DFT results

K2Li4SbAs in Pmm2, +2.25% biaxial strain in the (001) plane by SCAN → onset of strong absorption (10 per μm) 2.453 eV, reflectance at 589 nm 25.42 %, refractive index at 589 nm 3.024, extinction coefficient at 589 nm 0.165, refractive index at 193 nm 0.872, extinction coefficient at 193 nm 1.474
TiGeO₄ in Cmmm, No. 65 by rigid-ion Morse (force field) → shear modulus (Hill average) 146.4 GPa, Young's modulus (Hill average) 368.2 GPa, Poisson's ratio (Hill average) 0.257, longitudinal speed of sound in a polycrystal 9.331 km/s, transverse speed of sound in a polycrystal 5.335 km/s, elastic Debye temperature 821.2 K
GeBiSbTe₄, freestanding sheet by SCAN (remark: doubtful) → electron affinity 4.86 eV
Sn₃Ti₃ZrHf₂ in Amm2, No. 38 by r2SCAN+SOC → formation energy -0.43 eV per atom
Hg₄Mg₂SSe₅ in P3m1, No. 156 by HSE06 → calculated band gap 0.45 eV
ZnNa₄Sb₂ in R3̄m, No. 166 by vdW-DF-cx (remark: doubtful: it includes the strain energy of another functional's geometry) → formation energy -0.31 eV per atom
La5Cd2Sn in I4/mcm by r²SCAN → density of states within about 0.4 eV of the Fermi level 1.166 states/eV per atom
ErZrCo2 in Fm-3m, -3% biaxial strain in the (110) plane by HSE06 → magnetic moment 1.10 μB per atom
C10H8BrN3O2 in P21/m by rVV10 → hole mass (harmonic mean over directions) 4.738 m_e
Ta3NbMo4 in P4/mmm by r²SCAN → formation energy -0.18 eV per atom
CaNiN in P42/mmc by PBEsol → density of states within about 0.2 eV of the Fermi level 0.457 states/eV per atom, shear modulus (Hill average) 59.61 GPa, Young's modulus (Hill average) 153.0 GPa, elastic constant C11 324.3 GPa, elastic constant C12 54.96 GPa, elastic constant C13 56.65 GPa
C₆H₁₀Cl₄N₄Pt in P1̄, No. 2, at 0.5 gigapascals by rVV10 → volume 12.0 Å³ per atom; vs experimental value: C6H10Cl4N4Pt (P-1) at ambient pressure: volume = 12.15 Å³/atom (293 K, diffraction)
cobalt(II) oxide in F4̄3m, No. 216, moments aligned in the same direction by r²SCAN → magnetic moment 1.50 μB per atom
Pb₃Ru₂La₃ in C2/m, No. 12 by MS-B86bl → formation energy -0.47 eV per atom
Sn₂CdSe₂Te in Fmmm, No. 69 by BEEF-vdW (remark: doubtful: it includes the strain energy of another functional's geometry) → formation energy -0.36 eV per atom
CrNb₃MoN₅ in Imm2, No. 44 by SevenNet-l3i5 (machine-learned potential) (remark: without LO-TO splitting) → highest zone-center phonon 567 cm⁻¹